Calculated properties

Crystal; Space group; System; Method; Remark; Highest Γ-point phonon frequency [cm⁻¹]; experiment
LiMg2Pt; #225; ε_biax = +1% in the (001) plane, all other strains zero; PET-OMAD-S (machine-learned potential); without LO-TO splitting; 350; -
K4SbNbO6; #143; -; MACE-MPA-0 (machine-learned potential); without LO-TO splitting; 753; -
cobalt disilicide; #123; -; PET-OMat-S (machine-learned potential); without LO-TO splitting; 503; -
CuGaBr4; #12; -; SevenNet-l3i5+D3(BJ) (machine-learned potential); without LO-TO splitting; 207; -
K2TaSbO6; #225; -; SevenNet-0 (machine-learned potential); without LO-TO splitting; 809; -
W2MoSi6; C222; -; PET-MAD-S 1.6 (machine-learned potential); without LO-TO splitting; 425; -
ordered CoGe0.5Si0.5; #4; uniaxially strained by +2.4% along [001]; PET-MAD-S 1.6+D3(BJ) (machine-learned potential); without LO-TO splitting; 426; -
ordered Sn0.5Ge0.5O2; #65; uniaxially strained by +1.5% along [100]; PET-MAD-S 1.6 (machine-learned potential); without LO-TO splitting; 792; -
elemental gallium-I; -; under biaxial strain of -1.2% in the (001) plane; RPBE; without LO-TO splitting; 204; unstrained Ga (Cmce): highest zone-centre phonon 246 cm⁻¹ (Raman scattering)
BiSbSeTe2; -; atomically thin sheet; DFT-PBE; without LO-TO splitting; 165; -
wurtzite boron monophosphide; -; under biaxial strain of +2% in the (0001) plane; DFT-PBE; without LO-TO splitting; 774; unstrained BP (zinc blende, F-43m): highest zone-centre phonon 794 cm⁻¹ (300 K, Raman scattering)
LaSnAlTiO6; #216; -; DFT-PBE; without LO-TO splitting; 777; -